Simulation summary

At the r2SCAN level, the (0 1 1) surface of NaAgGe (Imm2) (remark: on the NaGe side of (011), next to Ge and Na) shows a barrier to splitting gaseous H2 in r2SCAN of 0.91 eV and a transition-state energy for splitting H2 in r2SCAN of 0.91 eV. At the RPA on RPBE's orbitals, for r²SCAN's lowest face level, LiNi2Ga (I4/mmm) shows a surface energy by the RPA of 1.56 J/m². At the an optimally tuned hybrid (PBE-based, with a spin-orbit correction) level, HgZn2Te2Se (Cmc21) shows a computed excess of the least direct gap over the band gap, by the optimally tuned hybrid of 0.00 eV. According to HSE06, as a correction to r²SCAN+rVV10, the (1 0 -1) surface of GaPSe2S2 (C2) has an ionisation energy by HSE06 at the most stable face of 6.60 eV and an electron affinity by HSE06 of 4.08 eV. At the a hybrid's calculation of manganese's light (HSE06 ΔSCF on r²SCAN+U's structure, scaled to measurement) level, Cu2Cd3Cl8 (C2/m) shows an energy of Mn²⁺'s emission of 1.927 eV. At the r2SCAN level, A15 Nb3Ir shows a net magnetic moment of 0.00 μB per atom. At the r2SCAN level, Sc2ZnN (Cmcm) shows a formation energy of -1.24 eV per atom. According to DD-RSH-CAM with spin-orbit coupling, Cu2MoO4 (Fddd) has a computed band gap of 3.53 eV. At the r2SCAN level, Zr3C2 (P-3m1) shows a formation energy of -0.85 eV per atom. According to HSE06, HfGe2F8 (C2/m) has a computed least direct gap of 6.28 eV. At the r²SCAN+rVV10 level, PtAgBi2 (P-3m1) shows a density of 12.41 g/cm³, an energy above competing phases of 67 meV/atom, a cohesive energy of 3.74 eV/atom and a states at Fermi level of 0.34 per eV per atom. According to r²SCAN+rVV10, Sr2GeSe4 (Ama2) has a binding energy of a hydrogen-like donor of 64.5 meV, an orbital radius of a hydrogen-like donor of 10.5 Å and a static permittivity that screens a point charge of 11.0.